Calculated properties

formula  symmetry  case  theory  remark  result  experiment
Sc3In2AlN6  #156  -  AM05  doubtful: it includes the strain energy of another functional's geometry  formation energy from the elements -1.2 eV per atom  -
Fe3Ni2  #12  -2.25% uniaxial strain along [001]  GGA-PBEsol  -  cell parameter a 11.57 Å; unit-cell parameter b 3.966 Å; unit-cell parameter c 2.367 Å; ρ_calc 8.808 g/cm³; mean NN distance 2.367 Å; minimum first-shell coordination distance d_min of Ni 2.367 Å  -
Au7GeSi  #156  -  r2SCAN+rVV10  doubtful: it includes the strain energy of another functional's geometry  formation energy from the elements 0.2 eV per atom  -
ordered In0.75Al0.25N  #6  +3% biaxial strain in the (001) plane, other dimensions held  GGA-PBEsol  -  calculated band gap E_g 0.2 eV  -
GaAlNP  #160  -  PET-MAD-S 1.6 (machine-learned potential)  -  minimum optical phonon frequency ω_min at the Γ point (imaginary modes negative) 99.26 cm-1  -
ordered Y5Ge1.5Si1.5  #189  -  rev-vdW-DF2  -  density of electronic states g(E) within roughly 0.4 eV on either side of the Fermi level 0.648 states/eV per atom  -
15R-ZnS  #160  -2.4% uniaxial strain along [11-20]  Stillinger-Weber (force field)  -  volume 20 A^3/atom  unstrained ZnS (15-layer polytype, R3m): volume 19.85 Å³/atom (diffraction)
ordered Cd0.25Zn0.75S  #156  -0.75% biaxial strain in the (10-10) plane  GGA-PBE  without LO-TO splitting  maximum zone-center phonon frequency (no LO-TO splitting) 330 cm-1  -
PdAl2  #225  -  GGA-PBE  -  volume 18 A^3/atom  -
ordered Zr0.5Ti0.5Se2  -  isolated sheet, -0.8% biaxial strain in its plane  GGA-PBE  -  mean NN distance 2.601 Å; vertical distance between the top and bottom atoms 3.207 Å; minimum first-shell coordination distance d_min of Zr 2.677 Å; longest Zr–X distance (X = first-shell neighbor) 2.678 Å  -
vacancy-ordered double perovskite Cs2PbCl6  #225  at 1.5 GPa  GGA-PBE  doubtful  average high-frequency dielectric constant 3.433; n_∞ (orientational average) 1.853  -
ordered GeS0.25Se0.5Te0.25  #6  -  DFT-LDA  doubtful: it includes the strain energy of another functional's geometry  formation energy from the elements -0.2 eV per atom  -